{"compound": "ordered Cd0.75Zn0.25I2", "system": "free-standing 2D crystal", "method": "r²SCAN", "electron affinity [eV]": 3.61}
{"compound": "ordered WGe0.2Si1.8", "space_group": "Imm2", "method": "PET-OMAD-S (machine-learned potential)", "G_VRH [GPa]": 165.6, "E_VRH [GPa]": 394.0, "Poisson's ratio (Voigt–Reuss–Hill average)": 0.190, "aggregate compressional wave velocity VP [km/s]": 6.516, "transverse sound velocity vt of the polycrystalline aggregate [km/s]": 4.032, "Debye temperature (elastic) [K]": 555.6}
{"compound": "cubic CsGeCl3", "method": "AM05", "theoretical band gap [eV]": 0.77}
{"compound": "VTiGe2Si2", "space_group": "F222", "method": "GGA-PBEsol", "enthalpy of formation [eV/atom]": -0.47}
{"compound": "Sr2PbMgNb2O9", "space_group": "P-3m1", "system": "at 20 GPa", "method": "GLLB-SC", "theoretical smallest direct gap [eV]": 5.312}
{"compound": "Mg4Zn3O7", "space_group": "R-3m", "system": "R-3m order with 43% unlike pairs", "method": "MACE-MPA-0 (machine-learned potential)", "lowest optical-branch frequency at the BZ center (negative for an imaginary mode) [cm^-1]": 66.53}
{"compound": "PbZrO3", "space_group": "I4/mcm", "method": "GGA-PBE", "orientationally averaged effective hole mass (harmonic average) [m0]": 0.807}
{"compound": "TiTaGe2", "space_group": "Pmm2", "system": "+1.2% biaxial strain in the (001) plane", "method": "GGA-PBEsol", "theoretical band gap [eV]": 0.00}
{"compound": "MoO3", "system": "free-standing 2D crystal, +2.25% biaxial strain in its plane", "method": "GGA-PBE", "orientationally averaged effective hole mass (harmonic average) [m0]": 1.331, "elastic strain energy [meV atom⁻¹]": 6.971, "avg. in-plane σ2D (tension > 0) [N/m]": 2.630}
{"compound": "MoCr3O8", "space_group": "Pm", "method": "RPBE", "total magnetic moment per atom [μ_B/atom]": 0.61}
{"compound": "ordered Cs0.5K0.5Cl", "space_group": "R-3m", "system": "-0.5% biaxial strain in the (0001) plane", "method": "GGA-PBEsol", "total (electronic + ionic) dielectric constant": 5.7}
{"compound": "1T-PtSe2", "method": "LDA", "mean atomic volume [Å³ per atom]": 19.3, "experiment": "volume = 20.18 Å³/atom (diffraction)"}